Calculated properties

HLE17 predicts that WCl6 (R-3) (at 1.5 GPa) (remark: doubtful) has a hole mass (harmonic mean over directions) of 3.894 m_e. r2SCAN meta-GGA gives BiBa4Te2Br (I4/mmm) (remark: doubtful) a mean electron effective mass of 0.38 m_e. DFT (PBEsol) predicts that niobium gallium carbide (R-3m) has a density of states within about 0.2 eV of the Fermi level of 0.432 states/eV per atom and a mean Fermi velocity of 4.902 10⁵ m/s. PET-OMAD-S (machine-learned potential) gives Na2HgSnSSe3 (Cm) a shear modulus (Hill average) of 8.15 GPa, a Young's modulus (Hill average) of 22.12 GPa, a Poisson's ratio (Hill average) of 0.357, a longitudinal speed of sound in a polycrystal of 2.729 km/s, a transverse speed of sound in a polycrystal of 1.286 km/s and an elastic Debye temperature of 144.1 K. MACE-MPA-0 (machine-learned potential) gives PtRhV2 (Cmmm) a shear modulus (Hill average) of 111.4 GPa, a Young's modulus (Hill average) of 287.5 GPa, a Poisson's ratio (Hill average) of 0.291, a longitudinal speed of sound in a polycrystal of 5.638 km/s, a transverse speed of sound in a polycrystal of 3.062 km/s and an elastic Debye temperature of 422.3 K. HSE06 hybrid DFT gives Zr3Sb4 (I4/mmm) (remark: doubtful: it includes the strain energy of another functional's geometry) a formation energy of -0.67 eV/atom. SG4 gives platinum(II,IV) oxide (Pm-3n) (-1% uniaxial strain along [001]) an energy relative to the unstrained cell of 0.859 meV/atom and a uniaxial stress, positive in tension of -2.061 GPa. PET-OMAD-S (machine-learned potential) predicts that chalcopyrite magnesium silicon nitride (+2.4% biaxial strain in the (001) plane) has a volume of 10.7 Å³/atom. MS-PBEl gives RuPd (P-3m1) a volume of 14.1 Å³/atom. HSEsol gives Tl3ZnAsSe4 (P1) (+1% biaxial strain in the (001) plane, other dimensions held) a calculated band gap of 0.68 eV. N12 predicts that ZrTi4C4 (I4/m) has a density of states within about 0.2 eV of the Fermi level of 0.299 states/eV per atom. rVV10 predicts that C12H8O4S4 (C222_1) (+1.2% biaxial strain in the (001) plane) has an energy relative to the unstrained cell of 0.571 meV/atom and a mean in-plane stress, positive in tension of 0.652 GPa. GLLB-SC predicts that Zn2MgCaSe4 (Imm2) has a mean electron effective mass of 0.21 m_e. LC-ωPBE predicts that COTe (R3m) has a calculated band gap of 8.89 eV. rMS-RPBEl predicts that Cu3Mo4YO12 (Im-3) has a density of states within about 0.4 eV of the Fermi level of 0.513 states/eV per atom. r2SCAN meta-GGA predicts that HgCd2MgS4 (I-42m) has a mean electron effective mass of 0.18 m_e. PET-OMat-S+D3(BJ) (machine-learned potential) gives Nb2FeS6 (Cm) (-0.8% uniaxial strain along [010]) a volume of 17.3 Å³/atom. DFT (PBEsol) gives CuCo2CrO4 (C2/m) (+2.4% biaxial strain in the (001) plane) a density of states within about 0.2 eV of the Fermi level of 0.266 states/eV per atom, a spin polarisation near the Fermi level of 7.98 %, a largest spin moment on one atom of 3.352 μB and a mean in-plane stress, positive in tension of 8.241 GPa. PET-OMAD-S (machine-learned potential) predicts that Sn3Pd4Hf (R-3m) has a lowest optical phonon at the zone centre (negative if imaginary) of 37.97 cm⁻¹. r2SCAN meta-GGA gives discandium carbide (P-3m1) (-2.25% biaxial strain in the (0001) plane) a density of states within about 0.2 eV of the Fermi level of 0.711 states/eV per atom, a mean Fermi velocity of 2.286 10⁵ m/s, an energy relative to the unstrained cell of 14.96 meV/atom and a mean in-plane stress, positive in tension of -6.212 GPa. LDA+U gives H4NiO2Br2 (C2/m) a largest spin moment on one atom of 1.679 μB. DFT (PBEsol) predicts that AlRu5Ti4 (P4/mmm) has a formation energy of -0.76 eV/atom. rev-vdW-DF2 predicts that Bi2NiMn6 (P-62m) (-2% biaxial strain in the (10-10) plane) has a density of states within about 0.2 eV of the Fermi level of 0.577 states/eV per atom and a largest spin moment on one atom of 3.606 μB. r²SCAN+D3(BJ) predicts that C10H10Cl4N2Pt (C2/m) (at 1.5 GPa) has a volume of 10.7 Å³/atom. Experiment gives C10H10Cl4N2Pt (C2/m) at ambient pressure a volume of 11.74 Å³/atom (173 K, diffraction). rVV10 gives PdPt2Se6 (P-31m) (P-31m order with 33% unlike pairs) a volume of 21.7 Å³/atom. DFT (PBEsol) gives Hf3Sc3CoSb2 (P-62m) a bulk modulus of 101 GPa. r2SCAN meta-GGA gives WRu8 (I4/mmm) an elastic constant C33 of 483.7 GPa, an elastic constant C44 of 235.2 GPa, a Poisson's ratio (Hill average) of 0.276, a longitudinal speed of sound in a polycrystal of 6.522 km/s, a transverse speed of sound in a polycrystal of 3.628 km/s and an elastic Debye temperature of 501.4 K. evGW0@r²SCAN gives Nb3TaGa4O16 (C2) (-2.4% uniaxial strain along [001]) a calculated smallest direct gap of 5.263 eV. HSE06 hybrid DFT gives Ag3Ir2Sc3 (P-62m) a bulk modulus of 109 GPa. DFT (PBEsol) predicts that Ga3U (Pm-3m) has a volume of 18.5 Å³/atom. When it is measured, the volume is 19.16 Å³/atom (diffraction). rVV10 gives Cu2TeI6 (R-3) a hole mass (harmonic mean over directions) of 0.615 m_e, a shear modulus (Hill average) of 7.76 GPa, a Young's modulus (Hill average) of 20.48 GPa, an elastic constant C11 of 36.92 GPa and an elastic constant C12 of 15.61 GPa. HSE06 hybrid DFT predicts that Ni2CoAl3 (P3m1) has a calculated band gap of 0.00 eV.